DFT results

When rhombohedral Bi is calculated with DFT-PBE, the volume is 37 Å³ per atom. In the lab, Bi (R-3m) shows a volume of 35.38 Å³/atom (diffraction).
When CaNb2O6 in P42/mnm (-1.2% biaxial strain in the (001) plane) is calculated with DFT-PBEsol, the volume is 12 Å³ per atom. Experimentally, unstrained CaNb2O6 (Pbcn) has a volume of 12.41 Å³/atom (diffraction).